Simulation summary

| Formula | Symmetry | Case | Theory | Result | observed |
|---|---|---|---|---|---|
| RuCuC5N6O | I4mm | - | r2SCAN | absorption edge at α = 10 μm⁻¹ 3.280 eV; R(589 nm) 9.645 %; refractive index at a wavelength of 589 nm 1.901; extinction coefficient κ (λ = 589 nm) 0.013; refractive index at a wavelength of 193 nm 2.350; extinction coefficient κ (λ = 193 nm) 0.700 | - |
| orthorhombic Ba3ZnO4 | #38 | - | r2SCAN | formation energy per atom -2.33 eV per atom | - |
| tetragonal Fe2Co3Cu3 | #115 | - | LDA | magnetic moment per atom 1.21 μB/atom | - |
| orthorhombic TlPbI2Br | #47 | external pressure of 0.5 GPa | r2SCAN | a 4.345 angstrom; lattice parameter b 5.710 angstrom; lattice constant c 8.444 angstrom; volumetric mass density 5.907 g/cm^3; avg. NN distance rNN 3.239 angstrom; d_min(Br–first shell) 2.855 angstrom | - |
| LiTaO3 | R-3c | - | r2SCAN | GH 111.5 GPa; Hill Young's modulus EH 273.1 GPa; elastic stiffness coefficient c11 308.4 GPa; elastic stiffness coefficient c12 68.02 GPa; elastic stiffness coefficient c13 109.0 GPa | LiTaO3 (R3c): Young's modulus 200 GPa (approximate value); LiTaO3 (trigonal, R3c): shear modulus 92.02 GPa (298 K, Hill average of measured adiabatic single-crystal elastic constants) |
| trigonal CsInMo2O8 | #164 | uniaxial [11-20] strain of +2.4% | HSE06+BSE | ground-state direct-exciton binding energy 2.435 eV; excitation energy of the lowest-lying bright excitonic state 3.947 eV; refractive index at 589 nm including excitonic effects 1.788 | - |
| orthorhombic GeSe2 | #43 | shear strain of +5.4% between the [100] and [010] directions | LDA | theoretical direct gap Eg,dir 1.411 eV | unstrained GeSe2 (P21/c): band gap 2.74 eV (at an unstated temperature) |
| trigonal In2Al4N3P3 | #156 | - | WC | density of states within about 0.4 eV of the Fermi energy 0.051 states/eV per atom | - |